Calculated properties

GGA-PBEsol predicts that tetragonal rubidium iron fluoride (RbFeF₄) (P4/mmm) (+3% biaxial strain parallel to (001)) has a volume of 16.9 Å³/atom. As measured, unstrained RbFeF4 (Pbcm) has a volume of 15.10 Å³/atom (diffraction).

r²SCAN gives rhombohedral gallium aluminum selenide (GaAlSe₃) (R3̄c) a calculated band gap of 0.40 eV.

HSE gives monoclinic SnSi₃CGe₃ (Cm) (+1.5% [010] uniaxial strain) a calculated band gap of 0.00 eV.

GGA-PBE gives orthorhombic lutetium vanadium silicide (LuVSi₂) (Cmmm) a volume of 16.8 Å³/atom.

MACE-MPA-0 (machine-learned potential) gives orthorhombic Ni₂GeSi (Pmm2) (under uniaxial strain of +2.4% in the [001] direction, other dimensions fixed) an energy relative to the unstrained cell of 7.532 meV/atom and a uniaxial stress, positive in tension of 7.620 GPa.

rev-vdW-DF2 predicts that monoclinic WMoS₂Se₂ (Pm) (-1% biaxial strain parallel to (001)) has a hole mass (harmonic mean over directions) of 0.841 m_e.

GGA-PBEsol predicts that GePb7C7Sn (P3m1) has a volume of 19.5 Å³/atom.

GGA-PBE gives tetragonal BaSrPbSnO₆ (I4̄) a volume of 15.0 Å³/atom.

GGA-PBEsol predicts that rhombohedral indium gallium aluminum selenide (InGaAl₂Se₆) (R3) has a lattice constant a of 6.541 Å, a lattice constant c of 17.61 Å, a density of 5.439 g/cm³, a mean distance to the nearest neighbour of 2.544 Å, a shortest distance from Al to its first shell of neighbours of 2.527 Å and a longest distance from Al to its first shell of neighbours of 2.620 Å.

LDA predicts that monoclinic GeSiS₂Se₂ (C2) has a static dielectric constant of 10.1.

PBE+D3(BJ) predicts that hexagonal vanadium tantalum selenide (VTaSe₄) (P6̄m2) (ferromagnetic) has a formation energy of -0.74 eV/atom.

GGA-PBEsol gives tetragonal indium aluminum nitride (InAlN₂) (P4̄m2) (lattice fixed to that of GaAlN₂) a calculated band gap of 1.77 eV. In experiments on Al0.5In0.5N (alloy, wurtzite, P63mc), the optical gap is 2.56 eV (film, sputtered on sapphire, degenerate n-type 10^20-10^21 cm-3, Burstein-Moss shifted).

GW (G0W0@PBE) gives tetragonal potassium lanthanum titanium oxide (KLaTi₂O₆) (P4/mmm) a calculated smallest direct gap of 3.420 eV.

GGA-PBEsol predicts that tetragonal intermetallic MnFeAl₂ (P4/mmm) (-1% [100] uniaxial strain) has a volume of 12.1 Å³/atom.

PET-MAD-S 1.6 (machine-learned potential) predicts that Sb2GaN3 (P3m1) has a volume of 18.1 Å³/atom.

GGA-PBEsol predicts that Ge5SiN8 (I-4) (-1.5% biaxial strain in the (100) plane) has an energy relative to the unstrained cell of 3.949 meV/atom and a mean in-plane stress, positive in tension of -3.736 GPa.